Computed values

Rb2SiSe3 [P-1, triclinic] was studied in MACE-MPA-0 (machine-learned potential) (remark: doubtful), where its Debye temperature from elastic wave velocities equals 124.7 K.
Within PBEsol, niobium dioxide [Pa-3, cubic] is found to have a lowest optical phonon frequency at Γ (imaginary shown as negative) of -161.5 cm^-1.
IrTaHf2O8 [Cmm2, orthorhombic] was studied in r2SCAN, where its ΔEf equals -2.96 eV per atom.
Within r2SCAN, Sn3IrCa [I4mm, tetragonal] is found to have a ΔEf of -0.42 eV per atom.
Y5Ge [C2/m, monoclinic] was studied in HSE06 (remark: without LO-TO splitting), where its ω_max(Γ) equals 220 cm^-1.
Co4NiTi [F-43m, cubic] (using the TiIrCo4 cell parameters) was studied in MACE-MPA-0 (machine-learned potential) (remark: without LO-TO splitting), where its ω_max(Γ) equals 338 cm^-1.
Within HSE06, Al5InP6 [P3m1, trigonal] is found to have a calculated minimum direct band gap of 2.488 eV and a hole eff. mass (directional harmonic avg.) of 0.402 m0.
Within HSE06, magnesium tantalate [C2/m, monoclinic] (remark: doubtful) is found to have a hole eff. mass (directional harmonic avg.) of 2.387 m0.
Cs2SrMnBr6 [Fm-3m] was studied in MS0, where its ΔEf equals -1.88 eV per atom.
wurtzite boron nitride was studied in DD-r2SCANH, where its calculated minimum direct band gap equals 10.97 eV. In experiments on BN (hexagonal (layered), P63/mmc), the smallest direct gap is 6.42 eV (film, 300 K, photocurrent excitation spectroscopy).
Within PBEsol, NiLa2O2 [I4/mmm, tetragonal] (using the La2NiN2 cell parameters) is found to have a lowest optical phonon frequency at Γ (imaginary shown as negative) of 96.45 cm^-1.
Within r2SCAN+rVV10, ordered GeS1.5Te0.5 [P3m1, trigonal] (using the Hf2S3Te cell parameters) is found to have a DOS within ~0.2 eV of EF of 0.311 states/eV per atom.